Calculated properties

With HSE06+D3(BJ), we obtain for C24H12B2N4S4 in P-1 (at 2 GPa) a calculated electronic band gap of 1.19 eV. Calculations on Pb2Cu2Cr2TeS5 in Pm with GW (G0W0 from r2SCAN) yield a calculated electronic band gap of 0.48 eV. Calculations on CuNCO in No. 8 with r2SCANh yield a calculated electronic band gap of 3.41 eV. With r2SCAN+D3(BJ), we obtain for COTe in No. 160 (-1% uniaxial deformation along [11-20]) a calculated electronic band gap of 3.07 eV. With GGA-PBEsol, we obtain for PtIrGe2Si2 in No. 166 (ε_biax = +1.2% in the (0001) plane) a calculated electronic band gap of 0.00 eV. Calculations on β-mercury(II) sulfide with LDA yield a calculated electronic band gap of 0.00 eV. Experimentally, HgS (F-43m) has an optical gap of 0.54 eV (film, absorption edge from transmission and reflection). With GW (G0W0 from PBE), we obtain for Na2CsAs in No. 225 a calculated electronic band gap of 1.20 eV. Calculations on CaPdBN in P4/nmm (+3% biaxial strain in the (110) plane) with GGA-PBEsol yield a calculated electronic band gap of 0.00 eV. With r²SCAN, we obtain for PtPd in No. 65 a calculated electronic band gap of 0.00 eV. Calculations on K2UO4 (potassium monouranate) in No. 139 with r2SCAN+rVV10+SOC yield a calculated electronic band gap of 1.67 eV. With HSE06, we obtain for ordered Mg0.25Cd0.75Se in No. 12 (+1% uniaxial deformation along [100]) a calculated electronic band gap of 0.66 eV. Calculations on GaCoRuTa in No. 129 with PBEsol+DMFT yield a calculated electronic band gap of 0.00 eV.